{"compound": "InGaP2", "space_group": "P3m1, No. 156", "method": "PET-OMat-S (machine-learned potential)", "elastic stiffness c44 [GPa]": 31.74, "Poisson's ratio (Hill)": 0.261, "estimated Vickers hardness (empirical correlation) [GPa]": 5.633, "polycrystalline longitudinal sound velocity [km s⁻¹]": 5.161, "transverse acoustic velocity vT in polycrystalline form [km s⁻¹]": 2.936, "Debye temperature from elastic wave velocities [K]": 338.5}
{"compound": "MoSeTe", "space_group": "R3m, No. 160", "system": "-2.4% biaxial strain in the (0001) plane", "method": "PBE+D3(BJ)", "lowest ω_opt(Γ) (< 0 if imaginary) [cm^-1]": 139.0}
{"compound": "copper aluminum dioxide", "space_group": "P3m1, No. 156", "method": "DFT-PBE", "lowest ω_opt(Γ) (< 0 if imaginary) [cm^-1]": 47.60}
{"compound": "cubic lead(II) titanate", "measured": "PbTiO3 (perovskite, P4mm): Poisson's ratio 0.2 (ceramic, approximate); PbTiO3 (P4mm): Debye temperature 337 K (polycrystal, calorimetric, specific heat)", "method": "DFT-PBE", "Poisson's ratio (Hill)": 0.274, "polycrystalline longitudinal sound velocity [km s⁻¹]": 6.092, "transverse acoustic velocity vT in polycrystalline form [km s⁻¹]": 3.398, "Debye temperature from elastic wave velocities [K]": 485.2}
{"compound": "KNaI2", "space_group": "R-3m", "method": "DFT-PBEsol", "volume per atom [Å^3/atom]": 37.5}
{"compound": "HfZr3O8", "space_group": "Amm2, No. 38", "method": "RPBE", "calculated band gap [eV]": 4.13}
{"compound": "rock-salt LaSe", "space_group": "Fm-3m", "measured": "formation enthalpy -398.5 kJ/mol (298 K)", "method": "DFT (LDA)", "enthalpy of formation [eV/atom]": -2.04}
{"compound": "Si2GeO6", "space_group": "C222", "system": "+1.6% uniaxial strain along [100], other dimensions held", "method": "PET-OMat-S+D3(BJ) (machine-learned potential)", "E(ε) − E(0) [meV per atom]": 2.252, "σ (uniaxial, tension positive) [GPa]": 3.021}
{"compound": "SiGe", "space_group": "P1", "method": "GFN1-xTB (tight binding)", "lowest ω_opt(Γ) (< 0 if imaginary) [cm^-1]": 81.32}
{"compound": "Hf2TiMoSi4", "space_group": "Pmmm, No. 47", "system": "at 9 GPa", "method": "revPBE", "remark": "doubtful", "DOS near EF (about ±0.2 eV) [states/eV per atom]": 0.558}
{"compound": "t-hafnium(IV) oxide", "system": "+1% uniaxial strain along [001]", "measured": "HfO2 (phase not stated): band gap 5.6 eV (approximate, gate dielectric)", "method": "GW (G0W0 from PBE)", "calculated band gap [eV]": 6.17}
{"compound": "AlInN2", "space_group": "R-3m, No. 166", "method": "DFT-PBEsol", "static εr": 28.7}